First-principles data

1. V2B3 in Cmcm: SOGGA volume 8.1 Å³/atom [observed: volume 8.41 Å³/atom (diffraction)]
2. ordered BeGe0.5Si0.5As2 in I-4, #82: SevenNet-l3i5 (machine-learned potential) volume 19.8 Å³/atom
3. MgO2 in Pa-3, #205: PET-OMat-S (machine-learned potential) volume 9.8 Å³/atom
4. ordered Mg0.5Cd0.5O in R3m, #160: r²SCAN volume 14.0 Å³/atom